compound; symmetry; system; functional; remark; result; measured
Ru₃Ni(112̄0) slab; P6̄m2, No. 187; 6.7 Å film; r²SCAN; -; "mean nearest-neighbor separation 2.480 Å; height difference between the highest and lowest nuclei in the film 5.247 Å; minimum nearest-neighbour distance 2.357 Å"; -
CrAl; Pnma; -; OFR2; doubtful; largest atomic spin magnetic moment 0.001 μB; -
Na₂MnBr₂Cl₂; Pmm2, No. 25; -; SCAN; doubtful; electron effective mass m* 2.22 m_0; -
InGa₆AlSb₈; P1, No. 1; neutral In-on-Sb antisite defect (site 5 of 8), 32-atom cell; r²SCAN; -; "mean outward displacement of first-shell atoms from the defect site -0.025 Å; greatest distance moved by any host atom 0.119 Å"; -
CoPTe; P2₁/c, No. 14; -; GGA-PBEsol; -; enthalpy of formation -0.41 eV atom⁻¹; -
Ca₂AlGeAs(010) slab; P2₁/m, No. 11; 8.5 Å film; HSE; -; E_vac − E_VBM 3.86 eV; -
zinc-blende GaN; F4̄3m, No. 216; substitutional Li impurity at the Ga site, 1 in 16; HSE; doubtful; "total spin magnetic moment of the cell 0.250 μB; largest atomic spin magnetic moment 0.040 μB"; -
CrPO₅; Cc, No. 9; neutral P-on-Cr antisite defect, 28-atom cell; HSE12; -; "calculated largest gap near E_F 3.449 eV; calculated energy separation between the highest filled and lowest empty states 3.449 eV; total spin magnetic moment of the cell 3 μB; largest atomic spin magnetic moment 1.138 μB"; -
Hf₅Se₈; C2/m, No. 12; -; OFR2; -; electronic DOS in a window of about ±0.4 eV centered on the Fermi energy 0.403 states/eV per atom; -
Bi2CuO4; P4/ncc; Pt substituting for Cu, 1 in 4; SevenNet-l3i5 (machine-learned potential); not the ground state; substitutional energy 0.41 eV; -
Mg₄AuZn₃(101̄0) slab; R3̄m, No. 166; 4.0 Å film; DFT-LDA; -; calculated electronic band gap 0.00 eV; -
CdHgZn₆Se₈; P4̄2m, No. 111; substitutional Sb impurity at the Zn site (site 1 of 3), 16.7% Sb; HSE; doubtful; "total spin magnetic moment of the cell 0.500 μB; largest atomic spin magnetic moment 0.167 μB"; -
HfSnS₂Te₂; P3m1, No. 156; neutral Sn vacancy (next to 6 S), 36-atom cell, from the pure elements; rev-vdW-DF2; doubtful: it includes the strain energy of another functional's geometry; E_f 5.45 eV; -
Be₂CuGaSe₄; I4̄2m, No. 121; substitutional Mg impurity at the Cu site, 1 in 4; MS-PBEl; -; "calculated largest gap near E_F 1.481 eV; calculated energy separation between the highest filled and lowest empty states 0.000 eV"; -
SrMnF₆(112̄0) slab; R3̄m, No. 166; 7.1 Å film; PBEsol+U; -; largest atomic spin magnetic moment 2.836 μB; -
Ag₂HgI₄(101) slab; I4̄2m, No. 121; 17.0 Å film; HSE12s; -; calculated minimum vertical band gap 2.636 eV; Ag2HgI4 (I-4): band gap 2.45 eV (nanostructure, diffuse reflectance)